Computed values

| Compound | Space group | Theory | Remark | Calculated band gap Eg [eV] | lab value |
|---|---|---|---|---|---|
| Ag10Si4O13 | P-1 | HSE06 hybrid DFT | - | 1.62 | - |
| Ba4SI3 | R-3m | r²SCAN+rVV10 | - | 0.00 | - |
| InGaN2 | I-42d | HSE06 hybrid DFT | - | 1.50 | In0.5Ga0.5N (alloy, wurtzite, P63mc): band gap = 1.75 eV (film, 295 K, optical absorption) |
| BaSrO2 | R-3m | HSE06 hybrid DFT | - | 3.99 | - |
| SrIn2O4 | P21/c | r2SCAN meta-GGA | - | 1.80 | SrIn2O4 (tunnel structure, Pnma): band gap = 3.6 eV |
| Ti5Sn3O | P63/mcm | DFT (PBEsol) | - | 0.00 | - |
| Gd3MgO | Pm-3m | HSE06 hybrid DFT | - | 0.00 | - |
| Li2SrSiO4 | P3121 | HSE06 hybrid DFT | - | 6.52 | - |
| Pb3Tb14Se24 | C2 | HSE06 hybrid DFT | 4f levels left out | 2.48 | - |
| As2S5 | Fdd2 | HSE06 hybrid DFT | - | 2.98 | As2S5 (amorphous): optical gap = 2.2 eV (optical absorption edge) |
| Zn3TeS2 | Imm2 | r2SCAN meta-GGA | - | 1.68 | - |
| Zr3AuS | Cmcm | r²SCAN+rVV10 | - | 0.00 | - |